Calculated properties

We ran DFT-r2SCAN on ordered GaTa0.5Nb1.5O6 (Cmmm) and found that its V/N is 11.1 Å^3/atom.

When NH4GaSiO4 (Pna21) is calculated with DFT-r2SCAN, the V/N is 9.7 Å^3/atom.

We ran HSE06+D3 on Ga16W2O24Se3S (Cm) and found that its V/N is 11.6 Å^3/atom.

We ran DFT-r2SCAN on ordered Sn0.75Ge0.25 (C2) and found that its V/N is 33.0 Å^3/atom.

We ran DFT-r2SCAN on Ti4Ta3N8 (P-1) and found that its V/N is 10.4 Å^3/atom.

We ran DFT-r2SCAN on TiNb2Ge (P42/mmc) and found that its V/N is 16.7 Å^3/atom.

We ran r2SCAN+rVV10 on GaSi3Se (P-3m1) and found that its V/N is 21.9 Å^3/atom.

When Ga4Al4P6S3 (Cmc21) is calculated with r2SCANh, the V/N is 21.0 Å^3/atom.

We ran r2SCAN+U on Ag2Ni3Mn3FePt(AsO4)2(PO4)4 (C2) and found that its V/N is 11.6 Å^3/atom.

When PbP2S6 (Fdd2) is calculated with r2SCAN+rVV10, the V/N is 24.7 Å^3/atom.

When MgSn(PO4)2 (C2/m) is calculated with DFT-r2SCAN, the V/N is 11.4 Å^3/atom.

We ran DFT-r2SCAN on Sr3LaCu2Al2O10 (P21) and found that its V/N is 13.1 Å^3/atom.

We ran r2SCAN+rVV10 on Be2Si2C3 (I-4m2) and found that its V/N is 8.7 Å^3/atom.

We ran DFT-r2SCAN on ZnGa2ZrN4 (Pc) and found that its V/N is 12.5 Å^3/atom.

When C14 Laves phase ScRe2 is calculated with DFT-r2SCAN, the V/N is 17.1 Å^3/atom. Measurements on it find a volume of 17.23 Å³/atom (diffraction).

When Si3O6I (C2/m) is calculated with DFT-r2SCAN, the V/N is 19.9 Å^3/atom.

We ran r2SCAN+rVV10 on In2PTe (P-3m1) and found that its V/N is 30.7 Å^3/atom.

When monazite-type CaSO4 (P21/c) is calculated with r2SCAN+rVV10, the V/N is 11.7 Å^3/atom. Measurements on CaSO4 (Cmcm) find a volume of 12.72 Å³/atom (diffraction).

We ran r2SCAN+U on Ca3Mn2W2O12 (P1) and found that its V/N is 11.9 Å^3/atom.

We ran r2SCAN+U on Fe2Cr3O12 (P21/c) and found that its V/N is 14.3 Å^3/atom.

We ran r2SCAN+rVV10 on trifluorosulfonium tetrafluoroborate (P23) and found that its V/N is 14.6 Å^3/atom. As measured, (SF3)(BF4) (Pnma) has a volume of 13.77 Å³/atom (diffraction).

When cupric selenite (Pnma) is calculated with r2SCAN+U, the V/N is 14.9 Å^3/atom. Experimentally, CuSeO3 (P-1) has a volume of 13.20 Å³/atom (diffraction).

We ran r2SCAN+U on dicobalt trioxide (R-3c) and found that its V/N is 8.5 Å^3/atom.

When MgCdSb2 (P212121) is calculated with DFT-r2SCAN, the V/N is 29.0 Å^3/atom.